{"formula": "cadmium tin arsenide (CdSnAs₂)", "sg": "P4̄m2", "xc": "SevenNet-0 (machine-learned potential)", "V/N [A^3/atom]": 29.5}
{"formula": "barium calcium tungstate (Ba₂CaWO₆)", "sg": "C2/m", "measured": "Ba2CaWO6 (I4/m): volume = 14.76 Å³/atom (diffraction)", "xc": "PBEsol", "V/N [A^3/atom]": 14.6}
{"formula": "Cr3Mo3Ge2", "sg": "R32", "xc": "PBEsol", "V/N [A^3/atom]": 13.3}
{"formula": "Ba₃EuTi₄O₁₀", "sg": "I4/mmm", "xc": "PBEsol", "V/N [A^3/atom]": 13.7}